At the DFT-r2SCAN level, HfTi2N3 [#164] shows a density of electronic states g(E) within roughly 0.2 eV on either side of the Fermi level of 0.338 states/eV per atom. According to DFT-r2SCAN, InGa2Al3P6 [#157] has a frequency of the lowest Γ-point optical mode (negative values denote imaginary frequencies) of 89.16 cm-1. At the DFT-PBE level, Sr2HfTiO6 [I4/m] shows a cell volume per atom of 13.1 Å3/atom. At the DFT-PBEsol level, Pb2BiNbO6 [#25] shows a computed band-gap energy of 1.20 eV. At the SevenNet-0 (machine-learned potential) level, Cs2PbSnF6 [P4/mmm] shows a frequency of the lowest Γ-point optical mode (negative values denote imaginary frequencies) of -183.3 cm-1. According to PBE+D3(BJ), ordered W0.5Mo0.5S2 [#12] (at 3 GPa) (remark: doubtful) has a me* of 0.51 m_e. At the r²SCANh level, ordered Cd0.2Hg0.8S [#119] shows a computed smallest direct gap of 0.432 eV. At the DFT (LDA) level, tungsten disulfide [#194] (+2.4% equibiaxial strain in (0001)) shows a computed smallest direct gap of 1.509 eV. In experiments on WS2 (P63/mmc), the smallest direct gap is 1.97 eV (roughly, as the A exciton's energy, at an unstated temperature, by spectroscopic ellipsometry, on exfoliated multilayer flakes).